triclinic YScNb<sub>2</sub>O<sub>8</sub> (space group P1) (-1.5% uniaxial strain along [010]) was studied in AM05, where its calculated band gap E<sub>g</sub> equals 2.68 eV. Experiment gives MgF2 (P42/mnm) an optical gap of 11.8 eV (single crystal). rutile MgF2 (space group P42/mnm) was studied in PBEsol, where its calculated band gap E<sub>g</sub> equals 6.92 eV. Experimentally, Al0.25Ga0.75N (alloy, amorphous) has an optical gap of 4.1 eV (film, from transmission cutoff near 300 nm, UV-visible transmission). Ga3AlN4 (space group Cm) (-1% biaxial strain in the (001) plane) was studied in HSE06@PBE, where its calculated band gap E<sub>g</sub> equals 3.56 eV. hexagonal W<sub>2</sub>MoN<sub>3</sub> (space group P-6m2) (-3% uniaxial strain along [1-100]) was studied in PBE, where its calculated band gap E<sub>g</sub> equals 0.00 eV. Within GFN1-xTB (tight binding), monoclinic ordered WSe<sub>1.5</sub>S<sub>0.5</sub> (space group Cm) is found to have a calculated band gap E<sub>g</sub> of 1.41 eV. Experiment gives PbSnO3 (Fd-3m) a band gap of 2.8 eV (powder, UV-vis diffuse reflectance). cubic perovskite PbSnO3 (space group Pm-3m) was studied in GLLB-SC, where its calculated band gap E<sub>g</sub> equals 3.55 eV. Within r2SCAN, a 2D slab of WSeTe (+0.5% uniaxial strain along a shortest lattice vector) is found to have a calculated band gap E<sub>g</sub> of 1.35 eV. orthorhombic CoNi<sub>7</sub>Al<sub>8</sub> (space group Pmmm) (+1% biaxial strain in the (001) plane) was studied in PBE, where its calculated band gap E<sub>g</sub> equals 0.00 eV.